DFT results

At the HSE level, IrSnAs in P2<sub>1</sub>/c shows a theoretical E<sub>gap</sub> of 0.16 eV.

At the HSE level, cubic barium tin oxide in Pm-3m shows a theoretical E<sub>gap</sub> of 2.61 eV. When it is measured, the band gap is 2.95 eV (cubic perovskite, single crystal, optical transmission).

At the HSE level, Tl3Cu3Ta2S8 in C2 shows a theoretical E<sub>gap</sub> of 2.74 eV.

According to HSE, InScRb2F6 in Fm-3m has a theoretical E<sub>gap</sub> of 4.69 eV.

At the r²SCAN+rVV10 level, ZnHfN<sub>2</sub> in P3m1 shows a theoretical E<sub>gap</sub> of 2.63 eV.

According to r²SCAN, Th3AlN in Cmcm has a theoretical E<sub>gap</sub> of 0.00 eV.

According to r²SCAN+rVV10, RbNbOBr4 in C2 has a theoretical E<sub>gap</sub> of 2.18 eV.

At the HSE level, SrGaH<sub>5</sub> in R-3c shows a theoretical E<sub>gap</sub> of 3.87 eV.

At the r²SCAN+rVV10 level, PdSbPo in P2<sub>1</sub>3 shows a theoretical E<sub>gap</sub> of 0.00 eV.

At the HSE level, zinc blende beryllium sulphide shows a theoretical E<sub>gap</sub> of 4.07 eV. Experimentally, BeS (F-43m) has a band gap of 5.5 eV.

At the DD-r²SCANH with spin-orbit coupling level, Hf3GeO8 in P2/c shows a theoretical E<sub>gap</sub> of 6.92 eV.

At the r²SCAN level, La<sub>2</sub>SeF<sub>4</sub> in R-3m shows a theoretical E<sub>gap</sub> of 3.39 eV.

According to r²SCAN, potassium aluminium hydride in Ama2 has a theoretical E<sub>gap</sub> of 4.88 eV.

According to r²SCAN, La3Sc in Pm-3m has a theoretical E<sub>gap</sub> of 0.00 eV.

At the HSE level, NaScS2O8 in C2/m shows a theoretical E<sub>gap</sub> of 6.18 eV.

At the HSE level, Tl<sub>2</sub>TeBr<sub>6</sub> in Fm-3m shows a theoretical E<sub>gap</sub> of 2.34 eV. In the lab, Tl2TeBr6 (P4/mnc) shows an optical gap of 2.06 eV (optical).

According to optB86b-vdW, LiCaSb in Pnma has a theoretical E<sub>gap</sub> of 0.63 eV.

At the an optimally tuned hybrid with spin-orbit coupling level, Ra<sub>2</sub>LuSbO<sub>6</sub> in Fm-3m shows a theoretical E<sub>gap</sub> of 5.69 eV.

At the r²SCAN level, Na<sub>2</sub>Sr<sub>6</sub>N<sub>3</sub> in R-3m shows a theoretical E<sub>gap</sub> of 0.00 eV.

According to vdW-DF-cx, MgSnTe<sub>2</sub> in P4/mmm has a theoretical E<sub>gap</sub> of 0.00 eV.

At the HSE level, SrCuTeF in P4/nmm shows a theoretical E<sub>gap</sub> of 2.52 eV.

At the r²SCAN level, Na2BeF4 in I4/m shows a theoretical E<sub>gap</sub> of 6.95 eV.

According to HSE, potassium diiodoargentate(I) in I4/mcm has a theoretical E<sub>gap</sub> of 3.68 eV.

According to GGA-PBEsol, PbMo2O6 in Fm-3m has a theoretical E<sub>gap</sub> of 0.00 eV.